DFT results

* Zr2Co3Cu4 (Fmmm): r²SCAN net moment 0.40 μB/atom
* SnNi$_2$BiO$_6$ (R3, No. 146): r2SCAN+U net moment 0.00 μB/atom
* Ba2GaGe (Amm2): r²SCAN net moment 0.15 μB/atom
* MnCe₂Tl₃S₆ (#12): r2SCAN+rVV10 net moment 0.00 μB/atom
* W$_3$V$_5$O$_{20}$ (P1, No. 1): r2SCAN+U net moment 0.11 μB/atom
* IrCrVSi (F$\bar{4}$3m, No. 216): r²SCAN net moment 0.00 μB/atom
* MnIr4Ga3 (I4/mmm): r²SCAN net moment 0.57 μB/atom
* Ag$_3$BaF$_{12}$ (R$\bar{3}$c, No. 167): r²SCAN net moment 0.06 μB/atom
* Ir$_2$NiFe$_4$ (C2/c, No. 15): r²SCAN net moment 0.00 μB/atom
* Li2FeSiO4 (Pmn21): r2SCAN+U net moment 0.00 μB/atom
* MnAgO$_3$ (Cmmm, No. 65): r2SCAN+U net moment 0.45 μB/atom
* Fe2NiAl (Immm): r²SCAN net moment 1.41 μB/atom; vs experiment: Fe2NiAl (inverse Heusler, Hg2CuTi type, F-43m): saturation moment per atom 1.115 μB (SQUID magnetometry)